First-principles data

[DFT-r2SCAN] Ge2La2Rh [C2/m]: volume = 24.3 Å³/atom
[DFT-r2SCAN] MnNi4Rh [C2/m]: volume = 11.7 Å³/atom
[DFT-r2SCAN] Al4Eu2Ge2Rh [I4/mmm]: volume = 20.2 Å³/atom
[DFT-r2SCAN] MnGa2S4 [C2/c]: volume = 21.0 Å³/atom [measured: volume 20.77 Å³/atom (diffraction)]
[DFT-r2SCAN] KO6P2Y [C2/c]: volume = 17.1 Å³/atom
[DFT-r2SCAN] HfP [R3m]: volume = 18.0 Å³/atom
[DFT-r2SCAN] AlCuO8W2 [P2/c]: volume = 10.4 Å³/atom
[DFT-r2SCAN] CsO8S2Y [P-3]: volume = 17.8 Å³/atom
[r2SCAN+rVV10] AsCdHRb2 [P21/m]: volume = 29.9 Å³/atom
[r2SCAN+U] MnO8PaPu2 [Cmm2]: volume = 14.6 Å³/atom
[DFT-r2SCAN] B6RhZr2 [Pbam]: volume = 9.8 Å³/atom
[DFT-r2SCAN] CRh2RuY [P4/mmm]: volume = 14.2 Å³/atom
[DFT-r2SCAN] LaSc2Y4 [P1]: volume = 31.7 Å³/atom
[r2SCAN+rVV10] RbNa3S2 [C2/m]: volume = 24.3 Å³/atom
[DFT-r2SCAN] Cr5Hf6Si7 [Pnma]: volume = 15.4 Å³/atom
[DFT-r2SCAN] BiO7P2 [P21/c]: volume = 14.8 Å³/atom
[DFT-r2SCAN] AlGaTi2Zn2 [P-6m2]: volume = 15.2 Å³/atom
[DFT-r2SCAN] AlO4SmSr [I4mm]: volume = 12.1 Å³/atom
[DFT-r2SCAN] GdK2O8P2Rb [P-3m1]: volume = 15.6 Å³/atom
[DFT-r2SCAN] Sc6Mg7 [R-3m]: volume = 23.7 Å³/atom
[r2SCAN+rVV10] C2H12F6N2Si [C2/c]: volume = 8.8 Å³/atom
[DFT-r2SCAN] TiNi9Sb2 [P4/mmm]: volume = 12.2 Å³/atom
[r2SCAN+rVV10] C10H12INO6S [P1]: volume = 9.9 Å³/atom
[r2SCAN+rVV10] C5H9NO2PbS [P21]: volume = 9.7 Å³/atom [measured: volume 9.93 Å³/atom (123 K, diffraction)]